Computed values

formula	space group	system	experiment	theory	remark	mean atomic volume [Å^3/atom]
GeSi₂	#141	uniaxial strain ε = -1% along [100]	-	GFN1-xTB (tight binding)	-	22.7
K3TaS4	P-43m	-	K3TaS4 (Pnma): volume 29.71 Å³/atom (293 K, diffraction)	PET-MAD-S 1.6 (machine-learned potential)	-	58.3
SbSBr	C2/m	at 8 GPa	SbSBr (Pnma) at ambient pressure: volume 26.01 Å³/atom (diffraction)	PBEsol+D3(BJ)	-	21.0
GaAlPBi	#25	-	-	TM	-	25.2
IrPbAgH₆	#156	-	-	PBEsol	-	11.0
CaMgAu2Ga	F222	-	-	HSEsol	-	20.8
ZnCr₄	#87	-	-	vdW-DF3-opt1	-	11.6
Mo2O3	R-3c	+0.5% uniaxial strain along [11-20]	-	r²SCAN	-	10.5
ordered Hf₀.₇₅Zr₀.₂₅C	#123	-	-	MS1	-	12.5
CrNi2	P63/mmc	-	-	r²SCAN	doubtful	10.8
LaCuIn3	I4mm	-	-	WC	-	23.5
IrLiRb₂Cl₆	#87	-	-	r²SCAN	doubtful	24.3
SnAu₄Sc	#191	-	-	PBEsol	-	18.9
beta-molybdenum digermanide	#139	-	MoGe2 (Pnma): volume 15.65 Å³/atom (diffraction)	rSCAN	-	15.1
In₇As₂Sb₅	#160	uniaxial strain ε = +0.75% along [11-20]	-	r²SCAN	-	33.4
CsRb3Te2	P-4m2	-	-	r2SCAN+D3(BJ)-ATM	-	53.0
ordered Mg₀.₇₅Zn₀.₂₅O	#156	uniaxial strain ε = -2% along [0001]	-	PET-MAD-S 1.6 (machine-learned potential)	-	11.7
ordered In₀.₂Al₀.₈Sb₀.₈As₀.₂	#8	-	-	r²SCAN	-	29.0
L12 Pd₃Ti	-	(001) plane strained biaxially by -2%	unstrained Pd3Ti (Pm-3m): volume 13.94 Å³/atom (diffraction)	PBEsol	-	14.2
LiH (lithium hydride)	#160	-	LiH (Fm-3m): volume 8.45 Å³/atom (diffraction)	TPSSh	-	7.8
NbNiPt	C2/c	+4.5% biaxial strain in the (001) plane	-	HSEsol	-	14.8
Al₃InN₃Sb	#156	-	-	LDA	-	15.3
CaZnOS (calcium zinc oxysulfide)	#186	uniaxial strain ε = +1.5% along [11-20]	-	PBEsol	-	17.0
Ba2InGaO5	Ima2	-	-	r²SCAN	doubtful	15.7